Calculated properties

formula & symmetry & system & method & cell volume per atom [Å³/atom] & experiment \\
\hline
cubic perovskite lanthanum aluminate & - & under biaxial strain of +2% in the (111) plane & PET-OMAD-S (machine-learned potential) & 11.3 & unstrained LaAlO3 (Pm-3m): volume = 11.11 Å³/atom (diffraction) \\
GeScSb3S7 & P3m1 & -3% uniaxial strain along [0001] & rVV10 & 23.3 & - \\
MnPd$_2$Sb & P4/mmm & ordered, space group P4/mmm, 67% unlike pairs & PET-OMat-S (machine-learned potential) & 16.8 & MnPd2Sb (Fm-3m): volume = 16.57 Å³/atom (diffraction) \\
ordered Sn$_{0.125}$Si$_{0.875}$C & P3m1 & uniaxial strain ε = +3% along [11$\bar{2}$0] & GGA-PBE & 11.4 & - \\
MgGe$_2$TeO$_6$ & Fm$\bar{3}$m & - & r2SCAN meta-GGA & 11.8 & - \\
LiFeAsO4 & I-4 & - & GGA-PBE & 13.7 & - \\
zinc-blende cadmium sulfide & - & - & AM05 & 25.1 & volume = 24.81 Å³/atom (diffraction) \\
HfZrTi$_2$O$_8$ & C222 & - & GGA-PBE & 13.0 & - \\